In experiments on KNbO3 (P4mm), the volume is 12.98 Å³/atom (diffraction). With DFT (PBEsol), we obtain for cubic KNbO₃ a volume per atom of 12.6 Å3/atom.
Calculations on Ca2AlSb (Amm2) with PBE+D3(BJ) (remark: doubtful: it includes the strain energy of another functional's geometry) yield an E_f of -0.61 eV/atom.
With PET-OMAD-S (machine-learned potential), we obtain for pyrite-type CdSe₂ (Pa3̄) a bulk elastic modulus of 54 GPa.
With DFT (PBE), we obtain for 2H-AgInO₂ (P6₃/mmc) (-2% (0001) biaxial strain) (remark: doubtful: the gap is so narrow that the bands may be inverted) an electron band mass of 0.27 m_0.
Calculations on a two-dimensional crystal of Bi2 Sb4 Te9 (in-plane strain: -1%, biaxial) with HSE06@PBE yield an E_vac − E_VBM of 5.27 eV.
Calculations on Ge4 Ni2 Pd1 Ru1 (Pm) (+1% (001) biaxial strain) with BLYP yield a volume per atom of 16.2 Å3/atom.
With r2SCAN meta-GGA, we obtain for tetragonal SrSnO₃ (remark: doubtful: it includes the strain energy of another functional's geometry) a total-energy difference E − E_Pm3̄m of -27.20 meV atom⁻¹.
With DFT-LDA, we obtain for As2 Se3 V3 (P6̄2m) a calculated band-gap energy of 0.00 eV.
Calculations on B3 Ga1 In4 N8 (P3m1) with r2SCAN meta-GGA yield a crystallographic density D_x of 6.143 g/cc, a nearest-neighbor distance averaged over all atoms of 1.794 Å, a unit cell dimension a of 3.156 Å, a cell length c of 21.10 Å and a B-site bond length averaged over the 4 nearest neighbours of 1.794 Å.
With PET-OMAD-S (machine-learned potential), we obtain for Cd1 Hg1 S1 Se1 (P3m1) (-1% (0001) biaxial strain) (remark: without LO-TO splitting) a highest Γ-point phonon frequency of 257 1/cm.
Calculations on Ba1 O5 Ti2 (C2/m) with DFT (PBE) yield a directional harmonic mean hole mass ⟨1/m_h*⟩⁻¹ of 3.705 m_0.
Calculations on C2 Ge1 Si3 (P3m1) (under 6 GPa) with MS2 (remark: doubtful: the average over energy may be far from the value at the Fermi level itself, and can even change the other way) yield an electronic density of states near the Fermi level (within about 0.4 eV) of 0.195 states/eV per atom.
With DFT (PBE), we obtain for SrCo6Si6 (Ibam) a magnetization M of 0.00 μB per atom.
Calculations on TiYSc2O6 (R32) with DFT (PBE) yield a volume per atom of 12.5 Å3/atom.
As measured, RuO2 (Pa-3) has a bulk modulus of 399 GPa (cubic Pa-3). With GFN1-xTB (tight binding), we obtain for modified-fluorite RuO₂ a bulk elastic modulus of 184 GPa.
With DFT (PBE), we obtain for Ga1 In1 N1 Sb1 (R3m) (remark: doubtful) an average electron speed at the Fermi level of 3.990 10⁵ m/s.
Calculations on Ge1 Si3 Ta1 V3 (Pmm2) with DFT (PBEsol) yield a crystallographic density D_x of 7.400 g/cc, a nearest-neighbor distance averaged over all atoms of 2.481 Å, a unit cell dimension a of 3.326 Å, a b of 4.394 Å, a cell length c of 7.534 Å and a V-site bond length averaged over the 12 nearest neighbours of 2.711 Å.
Calculations on MgCd3S4 (Amm2) with SCAN yield a calculated E_g (direct) of 1.834 eV.
With DFT (PBEsol), we obtain for Ge1 Si1 Ta1 Ti1 (Pmm2) a unit cell dimension a of 3.516 Å, a b of 7.612 Å, a cell length c of 4.632 Å, a crystallographic density D_x of 8.826 g/cc, a nearest-neighbor distance averaged over all atoms of 2.582 Å and a shortest Ta–X distance (X in the first shell) of 2.564 Å.
With PET-OMAD-S (machine-learned potential), we obtain for Hf5 N6 Zr1 (C2/m) a bulk elastic modulus of 261 GPa.
Calculations on Pb3STe2 (I4/mmm) (-0.8% biaxial strain in the (001) plane) with DFT (PBE) yield an electron band mass of 0.17 m_0.
With r2SCAN meta-GGA, we obtain for TiNbGe2 (Cmmm) (-1.5% biaxial strain in the (001) plane) a volume per atom of 16.1 Å3/atom.
Calculations on Mn2 Mo1 O7 Sn1 (Cm) (-2% (001) biaxial strain) with DFT-LDA yield a unit cell dimension a of 6.547 Å, a b of 8.381 Å, a cell length c of 5.378 Å, a crystallographic density D_x of 5.040 g/cc, a nearest-neighbor distance averaged over all atoms of 1.883 Å and a shortest Sn–X distance (X in the first shell) of 1.948 Å.
Calculations on Mg1 N2 Si1 (R3m) with PET-OMat-S+D3(BJ) (machine-learned potential) yield a volume per atom of 10.8 Å3/atom.